Calculated properties

## Al4PAs3 in Amm2
HSE06 results
calculated band gap: 1.98 eV

## H5NBr2 in Imm2
r²SCAN+D3(BJ) results
calculated band gap: 5.12 eV

## CdTiWO6 in P312
r2SCAN results
calculated band gap: 3.13 eV

## In4Al3As2Sb5 in R3m, [0001] axis strained uniaxially by +3%
PBEsol results
calculated band gap: 0.00 eV

## ZrCoNiSi2 in I-4m2, +1% uniaxial strain along [001]
PBEsol results
calculated band gap: 0.00 eV

## CdRh2Zn in Fm-3m
HISS results
calculated band gap: 0.00 eV

## wurtzite BAs in P6_3mc, at 8 GPa
HSE06 results
calculated band gap: 1.76 eV
expt.: BAs (cubic (zinc blende), F-43m) at ambient pressure: band gap = 1.82 eV (single crystal, 300 K, UV-visible absorption)

## L10 MnPd in P4/mmm, +0.5% biaxial strain in the (001) plane
LAK results
calculated band gap: 0.00 eV

## ScAgS2 in P-42_1m, in the unit cell of ScAgSe2
DD-r²SCANH results
calculated band gap: 1.74 eV

## CdBiO2Cl in P2_1/m
HSE06 results
calculated band gap: 4.13 eV

## CsErS2 in R-3m
HSEsol results
calculated band gap: 2.79 eV

## TiNiCuAl in P-6m2
LDA (VWN) results
calculated band gap: 0.00 eV

## BaO in F-43m
HSE06 results
calculated band gap: 3.59 eV
expt.: BaO (NaCl structure, Fm-3m): band gap = 3.98 eV (2 K, direct, at X)

## SnSi3 in Imm2, +1.6% uniaxial strain along [001], other dimensions held
LDA results
remark: doubtful: the gap is so narrow that the bands may be crossed or inverted
calculated band gap: 0.03 eV

## Sn4SiGe3 in R3m
HISS results
calculated band gap: 0.00 eV

## Na6Ga2As3P in Cm
HSE06 results
calculated band gap: 1.53 eV

## Sr6SSe3Te2 in C2/m, in the unit cell of Ba6SSe3Te2
r2SCAN results
calculated band gap: 2.63 eV

## WRu4Al3 in I4/mmm
r²SCAN+D3(BJ) results
calculated band gap: 0.00 eV

## ScPd2Sb in I4/mmm
LDA results
calculated band gap: 0.00 eV

## Sr2Ca2Bi2S in I4/mmm, -1.5% uniaxial strain along [001]
GW (G₀W₀@HSE06) results
calculated band gap: 1.37 eV

## KAg2SbSe4 in I-42m
HISS results
remark: doubtful
calculated band gap: 1.54 eV

## MgZn4S4Se in R3m, biaxially strained by +1% in the (0001) plane
HSE06 results
calculated band gap: 2.79 eV

## LiSr2CuAs2 in P-6m2
r2SCAN results
calculated band gap: 0.86 eV

## LaAlTe2 in Pm, [001] axis strained uniaxially by -2.4%
HSE06 results
calculated band gap: 0.77 eV

## Ba3GeSe5 in I4/mcm
PBEsol results
calculated band gap: 0.77 eV

## Ti3Ir2NiAl3 in P-62m, +4.5% biaxial strain in the (0001) plane, other dimensions held
r²SCAN+rVV10 results
calculated band gap: 0.00 eV

## TiSi2C3 in P3m1, biaxially strained by +1% in the (10-10) plane
rSCAN results
calculated band gap: 1.34 eV

## Cs2LiLuCl6 in Fm-3m
LDA results
calculated band gap: 5.00 eV

## Mg2Cd3S3Se2 in R3m
AM05 results
calculated band gap: 0.94 eV

## Ga4AsSb3 in P-4m2, in the unit cell of Al4AsSb3
HSE06 results
calculated band gap: 0.57 eV
expt.: unstrained GaAs0.25Sb0.75 (alloy, F-43m): band gap = 0.68 eV (polycrystal, 300 K, optical)

## TiPtS3Se in P3m1, (0001) plane strained biaxially by +1.6%, remaining dimensions unchanged
HSE06+D3(BJ) results
calculated band gap: 0.61 eV

## Ti6N in P-31m
r2SCAN results
calculated band gap: 0.00 eV